DFT results

tin disulfide (SnS2), isolated sheet, biaxial in-plane strain ε = +1.2% / PBEsol / electron affinity: 5.27 eV
ordered GaP0.4As0.2Sb0.4 (I-4m2, #119) / r2SCAN / incompressibility: 68 GPa
titanium (Ti) (Fd-3m, #227) / AM05 / mean atomic volume: 17.5 Å³ per atom; vs measured: Ti (P63/mmc): volume 17.66 Å³/atom (diffraction)
tungsten disulfide (WS2) (P-6m2, #187) / LC-ωPBE / theoretical minimum direct band gap: 6.336 eV; vs measured: WS2 (P63/mmc): smallest direct gap 1.97 eV (spectroscopic ellipsometry)
Ir8Ni3 (C2/m, #12), 7.5 GPa / r2SCAN / electronic density of states near the Fermi level (within about 0.4 eV): 1.114 states/eV per atom
ordered Cd0.2Hg0.8Se (I-4, #82) / r2SCAN / incompressibility: 50 GPa
La4Pb2O (I4/mmm, #139), under uniaxial strain of -2.4% in the [100] direction / PET-OMat-S (machine-learned potential) / mean atomic volume: 30.3 Å³ per atom
ordered Sn0.75Ge0.25O2 (Pmmm, #47) / r2SCAN / effective mass of electrons: 0.21 m_e